Computed values

zinc thioaluminate (ZnAl₂S₄), 2D sheet; PBE+D3(BJ) (remark: doubtful); work function φ: 6.62 eV
Co₃Fe₂O₆ (space group Pnnm, no. 58); PBE+U; net spin moment: 0.00 μB per atom
WC-type niobium nitride; LAK; density of electronic states g(E) within roughly 0.2 eV on either side of the Fermi level: 0.070 states/eV per atom
ordered MoSe₀.₅Te₁.₅ (space group Pm, no. 6); DFT (LDA) (remark: doubtful: it includes the strain energy of another functional's geometry); formation enthalpy: -0.31 eV atom⁻¹
WMo2 (space group Fmmm); TPSS; density of electronic states g(E) within roughly 0.2 eV on either side of the Fermi level: 0.559 states/eV per atom; ⟨v_F⟩: 7.384 10⁵ m/s
zinc germanium nitride (ZnGeN₂) (space group P2₁/c, no. 14), uniaxially strained by +2% along [100]; DFT (PBE); electron effective mass m*: 0.17 m₀
4H-silicon carbide, biaxially strained by -3% in the (0001) plane; HSE06@PBE; theoretical smallest valence-to-conduction band gap at the same k-point: 4.294 eV; vs lab value: unstrained SiC (cubic, F-43m): smallest direct gap 6.0 eV (300 K)
alpha-cristobalite germanium dioxide (space group P4₁2₁2, no. 92), biaxially strained by +2.4% in the (001) plane; HSE06@PBE; theoretical smallest valence-to-conduction band gap at the same k-point: 5.270 eV; vs lab value: unstrained GeO2 (rutile, P42/mnm): optical gap 5.35 eV (direct-allowed transition)
YGa₂ (space group P6/mmm, no. 191), uniaxially strained by +1.5% along [0001]; DFT (r2SCAN); V/N: 21.1 Å^3/atom; vs lab value: unstrained YGa2 (P6/mmm): volume 21.10 Å³/atom (diffraction)
Ga₃PAsSb (space group Cm, no. 8); DFT (PBEsol); volumetric mass density: 5.138 g/cc; nearest-neighbor distance averaged over all atoms: 2.421 Å; unit-cell edge length a: 13.43 Å; unit-cell parameter b: 4.056 Å; lattice parameter c: 5.726 Å; β (conventional cell): 115.2 degrees
HgPbSe₂ (space group P3m1, no. 156); DFT (PBE) (remark: without LO-TO splitting); highest optical phonon frequency at Γ: 166 cm⁻¹
PbFe₂HfO₆ (space group R32, no. 155), using the BaFe₂HfO₆ cell parameters; DFT (PBEsol); theoretical VBM–CBM gap: 0.00 eV